| formula | space group | system | experimental value | method | remark | result |
|---|---|---|---|---|---|---|
| cubic Fe3NiSi | #198 | - | - | PBEsol | - | a 6.014 Å; mass per unit volume 7.766 g/cm³; ⟨d_NN⟩ 2.358 Å; d_min(Fe–first shell) 2.429 Å; longest Fe bond length in the first coordination shell 2.565 Å |
| Mn3Fe3Sn2 | P-6m2 | +3% biaxial strain in the (0001) plane | - | r2SCAN | doubtful: the cell may not be fully relaxed | magnetic moment 2.30 μ_B/atom |
| Ga5AlAs6 | P3m1 | -1.6% uniaxial strain along [1-100] | - | PBE+D3(BJ) | doubtful: the gap is so narrow that the bands may be inverted | directionally averaged hole effective mass (harmonic mean) 0.050 m₀ |
| tetragonal CuCoAl2 | #123 | - | - | PET-OMat-S (machine-learned potential) | - | V/N 12.4 Å^3/atom |
| CoCl2 | - | sheet, +1% uniaxial strain along a shortest lattice vector | - | LDA (VWN)+U | - | maximum atom-resolved spin moment 2.663 μB |
| hcp Al | #194 | - | Al (Fm-3m): shear modulus = 25 GPa (approximate), Young's modulus = 68 GPa | PBEsol | - | DOS near E_F (about ±0.2 eV) 0.425 states/eV per atom; mean Fermi speed 14.64 10⁵ m/s; modulus of rigidity (Hill average) 22.50 GPa; polycrystalline Young's modulus (Hill) 61.66 GPa; elastic stiffness coefficient c11 121.1 GPa; elastic stiffness coefficient c12 61.10 GPa |
| rhombohedral IrCo3GeSi3 | #146 | +2% uniaxial strain along [11-20] | - | PBEsol | - | computed E_g 0.00 eV |
| GaAlAs2 | P3m1 | +4.5% biaxial strain in the (0001) plane | - | PBE | - | V/N 25.4 Å^3/atom |
| trigonal Fe3Co10Mn | #156 | - | - | PBEsol | - | mass per unit volume 9.247 g/cm³; ⟨d_NN⟩ 2.425 Å; a 2.450 Å; c 28.04 Å; avg. NN distance at the Mn site (12 neighbors) 2.418 Å |
| orthorhombic NiSi | #59 | at 12 GPa | NiSi (Pnma): highest zone-centre phonon = 398 cm⁻¹ (film, Raman scattering at room temperature) | MACE-MPA-0 (machine-learned potential) | doubtful: it relaxed to a cell whose proportions differ from the given one's by over 8%; without LO-TO splitting | highest-frequency Γ mode without LO–TO splitting 381 cm-1 |
| orthorhombic Ba2ScMn3O7 | #47 | - | - | PBE+U | - | V/N 14.0 Å^3/atom |
| rhombohedral KMn2As2O8 | #148 | - | - | r2SCAN | - | maximum atom-resolved spin moment 4.180 μB |
| orthorhombic Ta2O5 | #65 | -3% biaxial strain in the (001) plane | - | PBE | doubtful | directionally averaged hole effective mass (harmonic mean) 2.181 m₀ |
| cubic YPdGe | #216 | - | - | LDA | - | V/N 20.6 Å^3/atom |
| monoclinic CoPt2NiSi4 | #6 | +2% uniaxial strain along [001] | - | PBEsol | - | a 5.298 Å; b lattice parameter 3.371 Å; c 5.949 Å; mass per unit volume 9.693 g/cm³; ⟨d_NN⟩ 2.313 Å; d_min(Pt–first shell) 2.370 Å |
| MnFeCo | I4mm | - | - | MEAM (force field) | - | modulus of rigidity (Hill average) 56.49 GPa; polycrystalline Young's modulus (Hill) 153.0 GPa; elastic stiffness coefficient c11 269.4 GPa; elastic stiffness coefficient c12 103.2 GPa; elastic stiffness coefficient c13 154.2 GPa; elastic stiffness coefficient c33 216.3 GPa |